Computed values

Within PET-OMat-S (machine-learned potential), TiNbVN3 (P-6m2, #187) (ordered, space group P-6m2, 14% unlike pairs) is found to have an incompressibility of 300 GPa.

Experiment gives InTlTe2 (I4/mcm) a bulk modulus of 19.4 GPa (tetragonal TlSe-type (B37), powder, high-pressure synchrotron XRD). TlSe-type InTlTe2 was studied in PBEsol, where its incompressibility equals 27 GPa.

RuNiSi4 (R-3m, #166) was studied in MACE-MPA-0 (machine-learned potential), where its incompressibility equals 154 GPa.

Hf4Al2CN (P-3m1, #164) was studied in PET-OMat-S (machine-learned potential), where its incompressibility equals 142 GPa.

When Nb (Im-3m) is measured, the bulk modulus is 171.8 GPa (bcc, single crystal). Nb was studied in LDA, where its incompressibility equals 194 GPa.

MgPbS2 (P4/mmm, #123) was studied in PET-MAD-S 1.6 (machine-learned potential), where its incompressibility equals 65 GPa.

Hf3NbO8 (Amm2) was studied in SevenNet-0 (machine-learned potential), where its incompressibility equals 164 GPa.

InScAl2N4 (Cm, #8) was studied in PET-OMAD-S (machine-learned potential), where its incompressibility equals 159 GPa.

Within optB88-vdW, Heusler LiAg2In (Fm-3m) is found to have an incompressibility of 63 GPa.

KFe2S6 (Fd-3m, #227) was studied in MACE-MPA-0 (machine-learned potential) (remark: not the ground state), where its incompressibility equals 49 GPa.

Within PBE, Li4PbSe2I2 (P4/mmm, #123) is found to have an incompressibility of 23 GPa.

LaScP (I4/mmm, #139) was studied in PBEsol, where its incompressibility equals 74 GPa.

CaZrO2I2 (P4mm) was studied in SevenNet-0+D3(BJ) (machine-learned potential), where its incompressibility equals 34 GPa.

In experiments on C (Fd-3m), the bulk modulus is 442 GPa (diamond, isothermal). Within rVV10, cubic diamond (C) is found to have an incompressibility of 423 GPa.

Ga5AlP3As3 (Pmm2, #25) was studied in GFN1-xTB (tight binding), where its incompressibility equals 59 GPa.

Within PBE, YPtSn2 (P4/mmm) is found to have an incompressibility of 86 GPa.

Within PBE, CsCl-type MnHg is found to have an incompressibility of 78 GPa.

Within PBE, MgZnS2 (P4/mmm, #123) (in the unit cell of MgZnSe2) is found to have an incompressibility of 38 GPa.

Within PET-MAD-S 1.6 (machine-learned potential), Sr6SiN2S (P4/mmm, #123) is found to have an incompressibility of 52 GPa.

Within PET-MAD-S 1.6 (machine-learned potential), In2Al2As3Sb (Pm, #6) is found to have an incompressibility of 57 GPa.

In2GaAsSb2 (P3m1) was studied in PBEsol, where its incompressibility equals 49 GPa.

When BP (F-43m) is measured, the bulk modulus is 172 GPa. Within GFN1-xTB (tight binding), zinc-blende BP is found to have an incompressibility of 163 GPa.

LaBiAl2O6 (P4/mmm) was studied in MACE-MPA-0 (machine-learned potential), where its incompressibility equals 197 GPa.

When AlN (Fm-3m) is measured, the bulk modulus is 221 GPa (rock-salt, high-pressure phase, zero-pressure value, energy-dispersive XRD). Within rev-vdW-DF2, AlN (Fm-3m) is found to have an incompressibility of 248 GPa.

Si5Ge4Sn (R3m, #160) was studied in PET-OMAD-S (machine-learned potential), where its incompressibility equals 71 GPa.

GaAlInP3 (P3m1) was studied in PET-MAD-S 1.6 (machine-learned potential), where its incompressibility equals 73 GPa.

As measured, BPO4 (I-4) has a bulk modulus of 56 GPa (powder, high-pressure X-ray diffraction). Within PET-MAD-S 1.6 (machine-learned potential), cristobalite-type BPO4 (I-4) is found to have an incompressibility of 58 GPa.

In6P5As (Pmm2, #25) was studied in GFN1-xTB (tight binding), where its incompressibility equals 65 GPa.

Within PET-OMAD-S (machine-learned potential), WP (I41md, #109) (in the unit cell of TaP) is found to have an incompressibility of 171 GPa.

Within PBEsol, InAl2Bi3 (P3m1) is found to have an incompressibility of 40 GPa.

Within PET-MAD-S 1.6 (machine-learned potential), InAl2As3 (P3m1, #156) is found to have an incompressibility of 64 GPa.

Within MACE-MPA-0 (machine-learned potential), ZrHf3O8 (P2/m, #10) is found to have an incompressibility of 205 GPa.